Simulation summary

r²SCAN gives Fe7Co (space group Fm-3m) an atomic volume of 11.9 Å^3/atom.

Experimentally, CH7N7O4 (Pc) at ambient pressure has a volume of 9.59 Å³/atom (293 K, diffraction). rVV10 gives CH7N7O4 (space group Pc) (P = 1.5 GPa) an atomic volume of 8.5 Å^3/atom.

PBEsol gives AuRh7 (space group Fm-3m) an atomic volume of 13.9 Å^3/atom.

Measurements on unstrained Ni3Sn (P63/mmc) find a volume of 12.89 Å³/atom (diffraction). PET-MAD-S 1.6 (machine-learned potential) predicts that Ni3Sn (space group P63/mmc) (+1% uniaxial strain along [11-20]) has an atomic volume of 12.6 Å^3/atom.

PBEsol gives Ta2VSiC4 (space group P3m1) an atomic volume of 12.2 Å^3/atom.

PET-OMat-S (machine-learned potential) predicts that SrMnNiGe2 (space group F222) (F222 order) has an atomic volume of 18.6 Å^3/atom.

PBEsol gives Zr4TiC4 (space group I4/m) an atomic volume of 13.6 Å^3/atom.

PBEsol gives AgCu2In5 (space group Cm) an atomic volume of 19.9 Å^3/atom.

When unstrained MoO3 (Pnma) is measured, the volume is 12.68 Å³/atom (diffraction). r²SCAN+rVV10 predicts that MoO3 (molybdenum(VI) oxide) (space group Cmcm) (biaxial ε∥ = -0.8%, (100) plane) has an atomic volume of 12.0 Å^3/atom.

When C10H2Cl2O2S2 (P21/c) at ambient pressure is measured, the volume is 14.55 Å³/atom (100 K, diffraction). r²SCAN+D3(BJ) predicts that C10H2Cl2O2S2 (space group P21/c) (P = 2 GPa) has an atomic volume of 12.5 Å^3/atom.

When unstrained GeO2 (P42/mnm) is measured, the volume is 9.26 Å³/atom (diffraction). rigid-ion Morse (force field) predicts that α-PbO2-type GeO2 (space group Pbcn) (-1% biaxial strain in the (010) plane) has an atomic volume of 9.2 Å^3/atom.

In experiments on UAsTe (I4/mmm), the volume is 24.79 Å³/atom (diffraction). r²SCAN gives UAsTe (space group I4/mmm) an atomic volume of 26.1 Å^3/atom.

EAM (force field) predicts that Ta4Pt5Pd (space group P4/mmm) ([100] axis strained uniaxially by +3%) has an atomic volume of 16.3 Å^3/atom.

Experiment gives unstrained C (Fd-3m) a volume of 5.67 Å³/atom (313 K, diffraction). vdW-DF2 gives C (space group C2/m) (+1% uniaxial strain along [100]) an atomic volume of 6.4 Å^3/atom.

TM gives Pt7Pd (space group Fm-3m) (biaxial ε∥ = +0.75%, (001) plane) an atomic volume of 15.0 Å^3/atom.

HSE06+D3 gives GeI3 (space group R-3) an atomic volume of 46.6 Å^3/atom.